{"formula": "CdCrO4 (cadmium chromate)", "sg": "I4_1/amd, no. 141", "xc": "GGA-PBEsol", "atomic volume [Å³ per atom]": 13, "measured": "CdCrO4 (Cmcm): volume 14.29 Å³/atom (diffraction)"}
{"formula": "3C-silicon carbide", "case": "at 2 GPa", "xc": "GGA-PBEsol", "atomic volume [Å³ per atom]": 10, "measured": "SiC (F-43m) at ambient pressure: volume 10.35 Å³/atom (diffraction)"}
{"formula": "SnSi7", "sg": "Amm2, no. 38", "case": "-1% biaxial strain in the (001) plane", "xc": "GFN1-xTB (tight binding)", "atomic volume [Å³ per atom]": 23}
{"formula": "rock salt tin selenide", "xc": "DFT-LDA", "atomic volume [Å³ per atom]": 26, "measured": "volume 27.27 Å³/atom (diffraction)"}
{"formula": "NaNbS3", "sg": "R3c", "xc": "r²SCAN", "atomic volume [Å³ per atom]": 22}
{"formula": "Ru3MoZr2Si3", "sg": "Amm2, no. 38", "case": "+1.5% biaxial strain in the (001) plane", "xc": "r²SCAN", "atomic volume [Å³ per atom]": 15}
{"formula": "RhMn3N", "sg": "Pm-3m, no. 221", "case": "+3.6% biaxial strain in the (001) plane", "xc": "GGA-PBE", "remark": "doubtful", "atomic volume [Å³ per atom]": 11}
{"formula": "NiPdPtCo", "sg": "Pmmm, no. 47", "xc": "GGA-PBEsol", "atomic volume [Å³ per atom]": 13}
{"formula": "Zn6SeTe5", "sg": "P3m1, no. 156", "xc": "Stillinger-Weber (force field)", "atomic volume [Å³ per atom]": 27}
{"formula": "W2NbCN2", "sg": "P3m1, no. 156", "case": "at 4 GPa", "xc": "r²SCAN", "atomic volume [Å³ per atom]": 12}
{"formula": "Si5C3Ge2", "sg": "I-4m2, no. 119", "case": "+1.2% uniaxial strain along [001]", "xc": "GGA-PBE", "atomic volume [Å³ per atom]": 14}
{"formula": "B3PSb2", "sg": "P3m1", "case": "+1% biaxial strain in the (0001) plane", "xc": "GGA-PBEsol", "atomic volume [Å³ per atom]": 16}
{"formula": "AuSbS2", "sg": "C2/m, no. 12", "xc": "PET-MAD-S 1.6 (machine-learned potential)", "atomic volume [Å³ per atom]": 21}
{"formula": "CoMnZr12Te4", "sg": "P-62m, no. 189", "case": "+3% biaxial strain in the (0001) plane", "xc": "DFT-LDA", "atomic volume [Å³ per atom]": 21}
{"formula": "Au2Lu", "sg": "I4/mmm, no. 139", "xc": "GGA-PBEsol", "atomic volume [Å³ per atom]": 19}
{"formula": "antiperovskite Ca3PbO", "sg": "Pm-3m", "case": "at 2 GPa", "xc": "GGA-PBEsol", "atomic volume [Å³ per atom]": 21, "measured": "Ca3PbO (Pm-3m) at ambient pressure: volume 22.77 Å³/atom (diffraction)"}
{"formula": "SnO", "sg": "Cmc21", "xc": "DFT-LDA", "atomic volume [Å³ per atom]": 17, "measured": "volume 19.88 Å³/atom (diffraction)"}
{"formula": "GaBaGeH", "sg": "P3m1, no. 156", "xc": "PBE+D3", "atomic volume [Å³ per atom]": 22}
{"formula": "rock salt magnesium telluride", "case": "at 3 GPa", "xc": "r²SCAN+SOC", "atomic volume [Å³ per atom]": 25, "measured": "MgTe (P63mc) at ambient pressure: volume 33.00 Å³/atom (diffraction)"}
{"formula": "MoW3O12", "sg": "P4, no. 75", "case": "-2.4% biaxial strain in the (100) plane", "xc": "GGA-PBEsol", "atomic volume [Å³ per atom]": 13}
{"formula": "Al2NP", "sg": "R3m, no. 160", "case": "+1% uniaxial strain along [11-20]", "xc": "PBE+D3(BJ)", "atomic volume [Å³ per atom]": 15}
{"formula": "Al6GaP7", "sg": "R3m, no. 160", "xc": "GFN1-xTB (tight binding)", "atomic volume [Å³ per atom]": 22}
{"formula": "Mg4SiGe3N8", "sg": "P1, no. 1", "xc": "GGA-PBE", "atomic volume [Å³ per atom]": 12}
{"formula": "BiBa2", "sg": "I4/mmm, no. 139", "xc": "GGA-PBEsol", "atomic volume [Å³ per atom]": 44}
{"formula": "BaC2 (barium carbide)", "sg": "C2/c, no. 15", "xc": "GGA-PBE", "atomic volume [Å³ per atom]": 24}
{"formula": "TiTaC2", "sg": "R-3m", "xc": "GGA-PBEsol", "atomic volume [Å³ per atom]": 10}
{"formula": "Ge4SSe3", "sg": "Pmmm, no. 47", "xc": "SCAN", "atomic volume [Å³ per atom]": 22}
{"formula": "NbW2MoSe8", "sg": "P3m1", "xc": "PBE+D3(BJ)", "atomic volume [Å³ per atom]": 20}
{"formula": "B2 CdAu", "sg": "Pm-3m, no. 221", "case": "-0.5% biaxial strain in the (110) plane", "xc": "DFT-LDA", "atomic volume [Å³ per atom]": 18, "measured": "unstrained CdAu (Pm-3m): volume 18.30 Å³/atom (diffraction)"}
{"formula": "AlInSb2", "sg": "R3m, no. 160", "case": "at 1.5 GPa", "xc": "MACE-MPA-0 (machine-learned potential)", "atomic volume [Å³ per atom]": 32}
{"formula": "Co (cobalt)", "sg": "Fm-3m, no. 225", "xc": "GGA-PBEsol", "atomic volume [Å³ per atom]": 11, "measured": "volume 11.13 Å³/atom (diffraction)"}
{"formula": "MoTiSi2", "sg": "Pmmm, no. 47", "xc": "DFT-LDA", "atomic volume [Å³ per atom]": 14}